RbBrF6 [R-3m], -1.5% biaxial strain in the (10-10) plane | PET-OMat-S (machine-learned potential) | V/N: 17.6 Å3/atom
CsMgH3 [R-3m] | DFT (LDA) | E_f: -0.39 eV atom⁻¹
Ti4Rh [R-3m, No. 166] | HSE12s | D(E) averaged from about 0.2 eV below to about 0.2 eV above EF: 0.726 states/eV per atom
SnBiO2Cl [I4mm, No. 107] | rev-vdW-DF2 (remark: without LO-TO splitting) | highest Γ-point phonon frequency: 425 cm^-1
ZrTi2Cu [P4/mmm, No. 123] | DFT-PBEsol (remark: without LO-TO splitting) | highest Γ-point phonon frequency: 239 cm^-1
SrMg2Ti2O7 [Imm2, No. 44], -2% axial strain in the [100] direction | DFT-r2SCAN | V/N: 11.1 Å3/atom
Na2AcLaSe4 [P2/m], on the lattice of Na2AcYSe4 | DFT-PBEsol | total (electronic + ionic) dielectric constant: 13.7
Sc2In3AlN6 [C2/m, No. 12] | DFT-PBEsol (remark: without LO-TO splitting) | highest Γ-point phonon frequency: 622 cm^-1
SnPS3 [R-3], -3% uniaxial strain along [11-20] | r2SCAN+rVV10 (remark: doubtful: the cells may differ in a second way, such as a distortion that only some of them made, so their differences needn't come from the stated change) | wavenumber of the lowest-lying optical phonon at the Brillouin zone centre (negative if imaginary): 37.21 cm^-1
MgPb3S3Se [R3m, No. 160] | PET-MAD-S 1.6 (machine-learned potential) | isotropic shear modulus μ (Hill approximation): 27.76 GPa | isotropic Young's modulus in the Voigt–Reuss–Hill (VRH) scheme: 71.85 GPa | elastic stiffness c11: 85.11 GPa | elastic stiffness c12: 39.36 GPa | elastic stiffness c13: 45.04 GPa | elastic stiffness c33: 95.74 GPa
ordered Ge0.5Si0.5C [P-4m2, No. 115], (001)-plane biaxial strain: +3% | MACE-MPA-0 (machine-learned potential) | strain energy: 19.77 meV per atom | average in-plane stress (σxx + σyy)/2 (tensile > 0): 8.840 GPa
Mg3STe2 [P-3m1, No. 164] | DFT-PBEsol | CBM effective mass: 0.25 m_e
Sr2LuPO6 [Fm-3m], started as C2/m | DFT-PBEsol (remark: without LO-TO splitting) | highest Γ-point phonon frequency: 834 cm^-1
stannite Cu2CdGeSe4 [I-42m], +0.8% uniaxial strain along [100] | DFT-HSE06 | calculated VBM–CBM gap: 0.85 eV [experiment: unstrained Cu2CdGeSe4 (stannite, I-42m): band gap = 1.29 eV (300 K, indirect)]
YZn2Ga2 [I4/mmm, No. 139] | WC | D(E) averaged from about 0.2 eV below to about 0.2 eV above EF: 0.250 states/eV per atom
Co2NiAl [P4/mmm, No. 123] | BEEF-vdW | V/N: 11.5 Å3/atom
XeF2 [I4/mmm], at 2 GPa | r2SCAN+D3(BJ) | wavenumber of the lowest-lying optical phonon at the Brillouin zone centre (negative if imaginary): 146.5 cm^-1
In2PbBr2I2 [C2/m], +1.6% biaxial strain in the (100) plane | DFT-PBEsol (remark: without LO-TO splitting) | highest Γ-point phonon frequency: 113 cm^-1
ordered CdS0.5Se0.25Te0.25 [I-42m, No. 121] | DFT-PBEsol | Debye temperature derived from elastic moduli: 188.9 K
Sn2GePb5 [Pm, No. 6], (001)-plane biaxial strain: +1.5% | DFT-PBEsol | lattice parameter along the a axis: 8.295 Å | cell length b: 4.766 Å | c-axis length: 8.156 Å | density ρ: 7.375 g/cm³ | mean nearest-neighbour distance: 2.823 Å | shortest bond length from Sn to its first coordination sphere: 2.825 Å
HfCuGaAl [Pmmm, No. 47] | HSE12s (remark: without LO-TO splitting) | highest Γ-point phonon frequency: 319 cm^-1
h-MgO [P63/mmc], -0.75% biaxial strain in the (11-20) plane | DFT-r2SCAN | V/N: 10.9 Å3/atom [experiment: unstrained MgO (Fm-3m): volume = 9.35 Å³/atom (300 K, diffraction)]
La2Rh4NiPtB2 [I4/mmm, No. 139] | r2SCAN+rVV10 | E_f: -0.71 eV atom⁻¹
WCu5Al4 [P4/mmm, No. 123] | DFT-PBEsol (remark: without LO-TO splitting) | highest Γ-point phonon frequency: 304 cm^-1
LaPbO2Br [I4mm] | WC | CBM effective mass: 0.42 m_e
Li3TaTe4 [P-43m, No. 215] | DFT-HSE06 | calculated VBM–CBM gap: 2.50 eV
VNi [P21/m, No. 11], +1.6% axial strain in the [010] direction | DFT-HSE06 | D(E) averaged from about 0.2 eV below to about 0.2 eV above EF: 0.809 states/eV per atom | average Fermi velocity: 3.605 10⁵ m/s | strain energy: 3.074 meV per atom | σ_uniaxial (tensile > 0): 4.970 GPa
TaGe2 [I4/mmm] | rev-vdW-DF2 | V/N: 16.2 Å3/atom [experiment: TaGe2 (P6222): volume = 15.79 Å³/atom (diffraction)]
LaRhSi [P4/nmm, No. 129] | DFT-r2SCAN | E_f: -1.01 eV atom⁻¹
Cs2ZrBr6 [P-3m1] | DFT-r2SCAN | density ρ: 4.235 g/cm³ | mean nearest-neighbour distance: 2.907 Å | lattice parameter along the a axis: 7.692 Å | c-axis length: 6.400 Å | average Br nearest-neighbor distance: 2.638 Å
Mg2Zn3Al [R-3m, No. 166] | N12 | calculated VBM–CBM gap: 0.00 eV
Ba4RhAsBrCl [P2/m, No. 10] | EV93 (remark: doubtful) | harmonic mean of the directional hole effective masses: 1.283 m_e